Computed values

When a sheet of TaSTe (two layers, parallel, S over S) is calculated with r²SCAN (remark: doubtful), the work function is 4.2 eV.
We ran LAK on TiSiS₄ (Cmmm, no. 65) and found that its theoretical band gap is 0.0 eV.
We ran GGA-PBEsol on Al₆SnAu (P4/nmm, no. 129) (2/2 superlattice) and found that its volume is 18 Å³ per atom.
We ran PW91 on WZ aluminum arsenide and found that its hole mass (harmonic mean over directions) is 0.292 m_e.
When BaNiPdAs2 (P21/m) (1 + 1 superlattice) is calculated with revPBE (remark: doubtful: it includes the strain energy of another functional's geometry), the formation energy is -0.6 eV per atom.
When a 2D sheet of ordered GaTe₀.₅Se₀.₅ is calculated with r²SCAN+rVV10 (remark: doubtful: it includes the strain energy of another functional's geometry), the formation energy is -0.5 eV per atom.
We ran MACE-MPA-0 (machine-learned potential) on KTaO3 (Pm-3m) and found that its volume is 13 Å³ per atom. As measured, it has a volume of 12.69 Å³/atom (298 K, diffraction).
We ran PBE+D3 on ordered Sn₀.₅Ge₀.₅Se₂ (P3̄m1, no. 164) (2/2 superlattice) (remark: doubtful: it includes the strain energy of another functional's geometry) and found that its formation energy is -0.2 eV per atom.
When a 2D sheet of VAsBr (bilayer, 180° twist, As on top of V) is calculated with PBE+D3(BJ) (remark: doubtful), the work function is 4.1 eV.
We ran BLYP on infinite-layer SrCoO₂ and found that its theoretical band gap is 0.0 eV.
When a 2D sheet of bismuth telluride (Bi₂Te₃) (180°-twisted bilayer with Te directly above non-interfacial Te) is calculated with PBE+D3(BJ) (remark: doubtful), the electron affinity is 4.3 eV.
When a sheet of BiSbSe2Te (two layers, parallel, Se over Se) is calculated with PBE+D3(BJ), the binding energy of the two layers is 0.223 J/m².